Formula & Space group & Functional & Remark & Result & experiment \\
\hline
La6CoPb2 & No. 225 & r²SCAN & - & ρ 7.63 g/cc; energy relative to the most stable decomposition products 7 meV atom⁻¹; cohesive energy 4.25 eV/atom; DOS at the Fermi level 0.60 per eV per atom & - \\
amorphous SiO2/HfO2 with an oxide layer of 75% Yb and 25% La & - & r²SCAN & a learned potential made the glass & threshold voltage shift -0.510 V; extra thickness 2.58 Å; formation energy E_f per cation (crystalline oxide reference) -0.014 eV & - \\
CaB2O4(101)/P(010) & - & r2SCAN+rVV10 & - & ideal work of separation 0.275 J/m2; shortest nearest-neighbour distance across the interface 3.09 Å; interfacial dipole energy -0.128 eV & - \\
In(110)/BaS(100) & - & r2SCAN+rVV10 & this method failed a lab check: work of separation & ideal work of separation 0.538 J/m2 & - \\
I-42m Ag2BaGeS4(001) on Fm-3m KI(100) & - & r2SCAN+rVV10 with HSE06 band edges & - & valence-band edge of Ag2BaGeS4 above that of KI 1.85 eV; conduction-band edge of Ag2BaGeS4 above that of KI -1.23 eV & - \\
Nb(110) on LaAlO3(10−14) (rhombohedral perovskite structure) & - & r2SCAN+rVV10 & - & interface distance d_int 1.50 Å & - \\
Fm-3m SrTe(100) on I-4 Cu2ZnSnS4(100) & - & r2SCAN+rVV10 with HSE06 band edges & - & valence-band edge of SrTe above that of Cu2ZnSnS4 -0.427 eV; conduction-band edge of SrTe above that of Cu2ZnSnS4 0.442 eV & - \\
Ca2Sn3O8 & No. 166 & r²SCAN & - & mean atomic volume 14 A^3/atom & - \\
TiSi2(010) (Cmcm) on a CdCN2(01-12) substrate & - & r2SCAN+rVV10 with HSE06 band edges & this method failed a lab check: a barrier's change between two metals on one substrate & n-SBH 0.751 eV; p-SBH 2.85 eV & - \\
Ca2Nb2O7 & Fd-3m & r²SCAN & - & E_f -3.2 eV/atom & Ca2Nb2O7 (P21): formation enthalpy = -3346 kJ/mol (298.15 K) \\
Ag2O(100)/CdZnTe2(100) [zincblende (110)] & - & r2SCAN+rVV10 with HSE06 band edges & - & valence-band edge of Ag2O above that of CdZnTe2 -0.722 eV; conduction-band edge of Ag2O above that of CdZnTe2 -1.22 eV & - \\
InI(001)/GaAs(110) & - & r2SCAN+rVV10 with HSE06 band edges & - & valence-band edge of InI above that of GaAs -0.482 eV; conduction-band edge of InI above that of GaAs -0.371 eV & - \\
bilayer with WTeS on top of phosphorene & - & r2SCAN+rVV10 & - & adhesion energy 18.3 meV Å⁻²; vertical distance between the layers 3.41 Å; interface dipole potential step -0.00138 eV & - \\
Sc8ZrN6 & C2/m & r²SCAN & - & relative mass increase Δm/m0 for the first Cu uptake step 4.0 % & - \\
Pd(100) on a Ba2HfS4(001) substrate & - & r2SCAN+rVV10 with HSE06 band edges & this method failed a lab check: a barrier's change between two metals on one substrate & n-SBH -0.162 eV; p-SBH 1.78 eV & - \\
CuS2(100)/SrHg(110) & - & r2SCAN+rVV10 & - & ideal work of separation 1.76 J/m2; shortest nearest-neighbour distance across the interface 2.88 Å; contact potential difference 2.39 eV & - \\
Mo(110) on a cubic ZnS(110) substrate & - & r2SCAN+rVV10 with HSE06 band edges & this method failed a lab check: a barrier's change between two metals on one substrate & n-SBH 0.823 eV; p-SBH 2.58 eV & - \\
Lu5Ga3 & No. 193 & r²SCAN & - & mean atomic volume 24 A^3/atom & - \\
cubic ZnS(110)/InGaN2(100) [wurtzite (11-20)] & - & r2SCAN+rVV10 & - & ideal work of separation 0.924 J/m2; shortest nearest-neighbour distance across the interface 1.96 Å; interfacial dipole energy 0.948 eV & - \\
InxGa1−xAs (x = 0.125)–InxGa1−xAs (x = 0.5) heterointerface grown on In0.125Ga0.875As(001) & - & HSE06 + spin-orbit coupling & - & conduction-band edge of In0.5Ga0.5As above that of In0.125Ga0.875As -0.177 eV; valence-band edge of In0.125Ga0.875As above that of In0.5Ga0.5As -0.122 eV; computed energy gap of In0.125Ga0.875As 1.05 eV; computed energy gap of In0.5Ga0.5As 0.753 eV & - \\
NbB(001) on an Y2SiO5(20-1) substrate & - & r2SCAN+rVV10 with HSE06 band edges & this method failed a lab check: a barrier's change between two metals on one substrate & n-SBH 1.95 eV; p-SBH 4.61 eV & - \\
TiN(001) on HfO2(100) (polar orthorhombic hafnia structure) & - & r2SCAN+rVV10 & - & interface distance d_int 1.84 Å & - \\
InxGa1−xAs (x = 0.25)–In0.1875Al0.3125Ga0.5As0.875P0.125 heterointerface grown on In0.25Al0.75As(001) & - & HSE06 + spin-orbit coupling & - & conduction-band edge of In0.1875Al0.3125Ga0.5As0.875P0.125 above that of In0.25Ga0.75As 0.444 eV; valence-band edge of In0.25Ga0.75As above that of In0.1875Al0.3125Ga0.5As0.875P0.125 0.187 eV; computed energy gap of In0.25Ga0.75As 0.860 eV; computed energy gap of In0.1875Al0.3125Ga0.5As0.875P0.125 1.49 eV & - \\
Fm-3m Au(110) on I-42d CuAlTe2(110) & - & r2SCAN+rVV10 with HSE06 band edges & this method failed a lab check: a barrier's change between two metals on one substrate & n-SBH 1.49 eV; p-SBH 0.624 eV & - \\
Mo(100)/1L-SnSe2 & - & r2SCAN+rVV10 with HSE06 band edges & the sheet didn't stay whole; this method failed a lab check: a barrier's change between two contacts, against spectra & n-SBH 0.361 eV; p-SBH 1.07 eV & - \\
AlAs1−xPx (x = 0.625)–AlxGa1−xAs (x = 0.375) heterointerface grown on AlAs0.375P0.625(001) & - & HSE06 + spin-orbit coupling & - & conduction-band edge of Al0.375Ga0.625As above that of AlAs0.375P0.625 0.441 eV; valence-band edge of AlAs0.375P0.625 above that of Al0.375Ga0.625As -0.761 eV; computed energy gap of AlAs0.375P0.625 2.08 eV; computed energy gap of Al0.375Ga0.625As 1.76 eV & - \\
HfS2 on WS2 & - & r2SCAN+rVV10 with HSE06 band edges & this method failed a lab check: barrier for holes & valence-band edge of WS2 above that of HfS2 1.02 eV & - \\
Co2MnAl(110)/YAg(110) & - & r2SCAN+rVV10 & - & ideal work of separation 2.89 J/m2; shortest nearest-neighbour distance across the interface 2.42 Å; contact potential difference 1.24 eV & - \\
Nb(110)/1L-SnS2 & - & r2SCAN+rVV10 & the sheet didn't stay whole & unrelaxed W_sep 8.41 J/m2; vertical distance between the monolayer and the surface 1.73 Å; contact work function 4.68 eV; vacuum level change (sheet-covered minus bare surface) 1.52 eV & - \\
Pt(100)/TlCl(100) & - & r2SCAN+rVV10 & - & shortest nearest-neighbour distance across the interface 2.77 Å; interfacial dipole energy 1.90 eV & - \\
Fm-3m Li2O(111) on P63/mmc WSe2(0001) & - & r2SCAN+rVV10 & - & ideal work of separation 0.361 J/m2; shortest nearest-neighbour distance across the interface 3.12 Å; interfacial dipole energy -0.617 eV & - \\
HfGeO4 & I41/a & r2SCAN+rVV10 & - & Wad on Ag(111) (r²SCAN+rVV10) 0.59 J/m2; r2SCAN+rVV10 interfacial energy with Ag(111) 2.03 J/m2; wetting ratio Wad/2γ with Ag(111) (r²SCAN+rVV10) 0.25 & - \\